First-principles data

When Fe2TiO4 (ulvöspinel, Fd-3m) is measured, the saturation moment per atom is 0.029 μB (in a saturating field, approximate; weak net moment of a nominal antiferromagnet). When iron orthotitanate (Fe₂TiO₄) (Imma) is calculated with vdW-DF2, the net moment is 0.00 μB per atom.
In the lab, La3CuGeSe7 (P63) shows a band gap of 2.0 eV (hexagonal, approximate value). When La₃CuGeSe₇ (P6₃) (geometry optimized at the r²SCAN+rVV10 level) is calculated with TASK, the computed least direct gap is 1.95 eV.
We ran B3LYP on A15 Ti3Ir (Pm-3n) and found that its net moment is 0.38 μB per atom.
When Co2TiGa (Fm-3m) is measured, the saturation moment per atom is 0.2 μB (L2_1). We ran BLYP on full-Heusler Co₂TiGa and found that its net moment is 0.25 μB per atom.
We ran G₀W₀@r²SCAN on tetragonal thallium indium ditelluride (geometry optimized at the r²SCAN+rVV10 level) and found that its computed least direct gap is 1.41 eV.
As measured, BiTaO4 (Pnna) has a = 5.638, b = 11.773, c = 4.961 Å (diffraction, on the paper's own axes). We ran rev-vdW-DF2 on α-bismuth tantalate and found that its lattice constant a is 5.687 Å, its lattice constant b is 11.805 Å and its lattice constant c is 4.997 Å.
As measured, SmTe (Fm-3m) has a bulk modulus of 40 GPa. When rock-salt samarium monotelluride (4f electrons not frozen in the core) is calculated with revPBE, the bulk modulus is 31 GPa.
Measurements on BaIn2O4 (P21/c) find a volume of 14.68 Å³/atom (diffraction). We ran MS2 on BaIn₂O₄ (P2₁/c) and found that its volume is 14.8 Å³ per atom.
In experiments on CrB (Cmcm), a = 2.972, b = 7.865, c = 2.93 Å (powder, X-ray diffraction, on the paper's own axes). We ran vdW-DF3-opt2 on chromium monoboride (CrB) (Cmcm) and found that its lattice constant a is 2.911 Å, its lattice constant b is 7.808 Å and its lattice constant c is 2.902 Å.
In the lab, Co2FeGa (Fm-3m) shows a = 5.737 Å. We ran OFR2 on Co2FeGa (Fm-3m) and found that its lattice constant a is 5.644 Å.
We ran r2SCAN on Heusler Pd2ZrAl (Fm-3m) and found that its energy of formation is -0.83 eV per atom.
In experiments on Na3Li(SO4)2·6H2O (R3c), a = 8.44, c = 30.19 Å. When Na3Li(SO4)2·6H2O (R3c) is calculated with PBE0, the lattice constant a is 8.455 Å and the lattice constant c is 30.338 Å.